LaTiGe3 (P63/mmc): calculated and measured properties

### Lattice constant a
| source | value | notes |
|---|---|---|
| DFT-PBE | 6.342 Å | calculated |
| DFT (r2SCAN) | 6.298 Å | calculated |
| DFT-PBEsol | 6.258 Å | calculated |
| measured | 6.3 Å | powder X-ray diffraction |

### Lattice constant c
| source | value | notes |
|---|---|---|
| DFT-PBE | 5.924 Å | calculated |
| DFT-PBEsol | 5.835 Å | calculated |
| DFT (r2SCAN) | 5.946 Å | calculated |
| measured | 5.915 Å | powder X-ray diffraction |